[PET-OMat-S (machine-learned potential)] InAu2Sb (P-1): Hill-averaged shear modulus GH = 16.05 GPa, E_Hill = 44.53 GPa, max. Γ phonon freq. (computed cell) = 132.6 1/cm, relative energy E_rel (reference: Pm ordering) = -4.059 meV per atom, polycrystalline Poisson's ratio ν (Hill average) = 0.387, polycrystalline longitudinal sound velocity = 2.758 km s⁻¹
[LDA] Ga2Co4FeMn (P4/mmm): min. optical phonon freq. at Γ (imag. as negative) = 112.1 1/cm
[PET-OMat-S+D3(BJ) (machine-learned potential)] C14H14N4O6 (P-1), at 3 GPa: atomic volume = 8 Å^3/atom; vs measured: C14H14N4O6 (P-1) at ambient pressure: volume 9.12 Å³/atom (100 K, diffraction)
[SevenNet-0 (machine-learned potential)] MgRb2F2I2 (I4/mmm): ΔHf = -2.2 eV per atom
[r2SCAN] CuNi7N2 (P4/mmm): calculated band gap Eg = 0.0 eV
[r2SCAN+D3(BJ)] Ga4S3Se2Te (Cm): calculated band gap Eg = 0.0 eV
[mBEEF] L12 Pd3Ti: atomic volume = 15 Å^3/atom; vs measured: volume 13.94 Å³/atom (diffraction)
[r2SCAN] K7RbO4 (Imm2): atomic volume = 26 Å^3/atom
[HSE06] Co2RhFe (P4/mmm) (remark: doubtful: it includes the strain energy of another functional's geometry): ΔHf = -0.3 eV per atom
[r2SCAN+D3(BJ)] Ti3VC2P2 (P-3m1): atomic volume = 12 Å^3/atom
[r2SCAN] andalusite (Al2SiO5) (remark: doubtful: the differences between the cells may be largely numerical noise or rounding): conduction-band effective mass = 0.46 m_0
[PET-OMat-S+D3(BJ) (machine-learned potential)] SbF3 (Ama2): atomic volume = 16 Å^3/atom; vs measured: volume 16.76 Å³/atom (diffraction)